Simulation summary

Experiment gives ClRb (Fm-3m) a volume of 35.60 Å³/atom (diffraction). According to r2SCAN+rVV10, CsCl-type ClRb has a volume of 29 Å³/atom.
At the DFT (PBE) level, BaLa$_{2}$S$_{5}$Ti [I4/mcm, No. 140] shows a formation energy of -1.9 eV/atom.
At the DFT (PBE) level, Cu3BS3 [Cmc21] shows a density of 4.71 g/cm³, an energy above competing phases of 117 meV/atom and a cohesive energy of 3.86 eV/atom.
According to r2SCAN linear response, mean field, K2CuFeF6 [Fm-3m] (transition: Néel) has a mean-field Néel temperature by linear response of 32 K.
At the DFT (PBE) level, K2ReH6 [Fm-3m] shows a formation energy of 0.1 eV/atom.
According to rev-vdW-DF2, LiSnP [R-3m] has a formation energy of -0.4 eV/atom.
At the DFT (PBE) level, Na4CoO3 [#9] shows a density of 2.75 g/cm³, an energy above competing phases of 14 meV/atom and a cohesive energy of 3.53 eV/atom.
Experiment gives V2O3 (R-3c) a density of 4.87 g/cm³ (293 K) and a cohesive energy of 6.21 eV per atom (heats of formation). At the r2SCAN meta-GGA level, V2O3 [Ibca] shows a density of 4.84 g/cm³, an energy above competing phases of 21 meV/atom, a cohesive energy of 6.19 eV/atom and a states at Fermi level of 0.31 per eV per atom.
At the HSE06 hybrid DFT level, Tl2Hg3Se3S [C2] shows a calculated band gap of 1.9 eV.
According to r2SCAN meta-GGA, F$_{7}$IrKPd [C2/c, No. 15] has a largest altermagnetic splitting of 0.17 eV, a mean altermagnetic splitting of 0.029 eV and a lead of the best altermagnetic order over the best other of 3.9 meV per magnetic atom.
At the r2SCAN meta-GGA level, AuCrTe$_{2}$ [R$\bar{3}$m, No. 166] shows a largest atomic moment of 3.12 μB, a magnetisation of 0.00 T and a lead of parallel spins over the best other order of -2 meV per magnetic atom.
At the r2SCAN meta-GGA level, Cu$_{2}$LaMg [R$\bar{3}$m, No. 166] shows a volume of 21 Å³/atom.
At the r2SCAN meta-GGA level, Cs$_{2}$NiO$_{3}$ [Immm, No. 71] shows a density of 4.93 g/cm³, an energy above competing phases of 176 meV/atom, a cohesive energy of 3.52 eV/atom and a states at Fermi level of 0.38 per eV per atom.
At the DFT (PBE) level, FeNRh$_{3}$ [P4/mmm, No. 123] shows a density of 10.05 g/cm³, an energy above competing phases of 248 meV/atom, a cohesive energy of 5.28 eV/atom and a states at Fermi level of 1.21 per eV per atom.
At the r2SCAN+rVV10 with independent particles and G0W0's gap, where absorption reaches 1 per μm level, O$_{6}$P$_{2}$Ti [R$\bar{3}$, No. 148] (gap: G0W0, wavelength: 589, thickness: 500) (remark: by direct transitions alone, 0.08 eV above the indirect gap) shows a photon energy at which absorption reaches 1 per μm of 4.78 eV.
At the r2SCAN+U level, Fe$_{2}$MoO$_{4}$ [I4$_{1}$/a, No. 88] shows a formation energy of -1.6 eV/atom.
At the r2SCAN+U level, CrCs$_{2}$F$_{6}$Tl [Fm$\bar{3}$m, No. 225] shows a density of 5.48 g/cm³.
According to r2SCAN+rVV10, NbTe$_{4}$Ti [P2/m, No. 10] has a net magnetic moment of 0.0 μB/atom.
According to r2SCAN+U+rVV10, MnRuBr6 [R-3] has a density of 5.19 g/cm³, an energy above competing phases of 60 meV/atom and a states at Fermi level of 0.56 per eV per atom.
At the r2SCAN+rVV10 level, Mg2PtSi [P63/mmc] shows a formation energy of -0.7 eV/atom.
According to DFT (PBE), CrN$_{5}$TiV$_{3}$ [Amm2, No. 38] has a shear modulus of 246 GPa and a Young's modulus of 588 GPa.
At the r2SCAN+rVV10 level, LaNO$_{3}$W [Cc, No. 9] shows a density of 7.51 g/cm³, an energy above competing phases of 34 meV/atom and a cohesive energy of 6.91 eV/atom.
According to r2SCAN meta-GGA, CrCuLiO$_{4}$ [I$\bar{4}$, No. 82] has a density of 3.56 g/cm³ and a cohesive energy of 4.61 eV/atom.
According to r2SCAN+rVV10, Cu$_{2}$O$_{3}$ [Fdd2, No. 43] has a volume of 10 Å³/atom.
According to r2SCAN+rVV10, Br$_{2}$Ca$_{5}$S$_{4}$ [P$\bar{3}$m1, No. 164] has an exfoliation energy of 12.0 meV/Å².
According to r2SCAN meta-GGA, SrCa(CO3)2 [R-3] has a formation energy of -2.4 eV/atom.
At the DFT (PBE) level, BC2N [Amm2] shows a density of 1.79 g/cm³, an energy above competing phases of 232 meV/atom and a cohesive energy of 7.21 eV/atom.
At the HSE06 hybrid DFT level, IrRhSn$_{2}$Ta$_{2}$ [F$\bar{4}$3m, No. 216] shows a calculated least direct gap of 1.63 eV.
According to r2SCAN meta-GGA, CaYAlO4 [C2/m] has a volume of 11 Å³/atom.
At the r2SCAN meta-GGA level, Fe$_{15}$Ga$_{2}$Y$_{2}$ [R$\bar{3}$m, No. 166] shows a formation energy of 0.0 eV/atom.
At the HSE06 hybrid DFT level, Ho$_{2}$O$_{6}$Sr$_{3}$ [R$\bar{3}$c, No. 167] shows a density of 6.57 g/cm³ and an energy above competing phases of 108 meV/atom.
At the r2SCAN meta-GGA level, ClF$_{2}$Mn [P4/mmm, No. 123] shows a density of 3.10 g/cm³, an energy above competing phases of 53 meV/atom, a cohesive energy of 3.86 eV/atom and a states at Fermi level of 0.15 per eV per atom.